First-principles data

Formula & Symmetry & System & Functional & Remark & Calculated smallest valence-to-conduction band gap at the same k-point [eV] & measured \\
\hline
Te & - & (10$\bar{1}$1) thin film, thickness ~10 Å, Se replacing the outermost Te atoms & HSE06+D3(BJ) & doubtful: the step to a band edge, which was taken from another method's bands, may not hold here & 0.628 & - \\
NiTeSe & P3m1, No. 156 & (11$\bar{2}$0) facet, 3.7 Å thin film & DFT-PBEsol & doubtful: the gap is so narrow that the bands may be crossed or inverted & 0.610 & - \\
ordered Mg$_{0.5}$Cd$_{0.5}$S$_{0.5}$Se$_{0.5}$ & P3m1, No. 156 & - & HSE06@PBE & - & 2.611 & - \\
Zn$_{3}$SSe$_{2}$ & P3m1, No. 156 & - & DFT (LDA) & - & 1.227 & - \\
ordered LiTa$_{0.5}$Nb$_{0.5}$O$_{3}$ & Amm2, No. 38 & (010) facet, 13.1 Å thin film & HSE06@PBE & - & 5.389 & - \\
1T-Sc2CCl2 & P-3m1 & - & HSEsol & - & 1.972 & - \\
wurtzite CdS & P6$_{3}$mc, No. 186 & (10$\bar{1}$0) facet, 7.3 Å thin film & DFT (r2SCAN) & - & 1.988 & bulk CdS (wurtzite, P63mc): band gap = 2.41 eV (300 K) \\
LaLuS$_{3}$ & P2$_{1}$/m, No. 11 & - & HSE06@PBE & - & 2.914 & - \\
BN & P$\bar{6}$m2, No. 187 & 2D form, 1-layer-thick film & non-SCC DFTB+LJ (tight binding) & - & 3.947 & BN (hexagonal (layered), P63/mmc): smallest direct gap = 6.42 eV (film, 300 K, photocurrent excitation spectroscopy) \\
ordered InP$_{0.6}$Sb$_{0.4}$ & I$\bar{4}$m2, No. 119 & (100) facet, 6.5 Å thin film & PBE+D3 & doubtful: the gap is so narrow that the bands may be crossed or inverted & 0.662 & - \\
Al2NP & R3m & (11-20) surface, 5.2 Å film & hybrid DFT (HSE06) & - & 1.688 & - \\
ordered Zn$_{0.5}$Hg$_{0.5}$Se$_{0.5}$Te$_{0.5}$ & R3m, No. 160 & (11$\bar{2}$0) facet, 4.3 Å thin film & PBEsol+D3 & - & 1.954 & - \\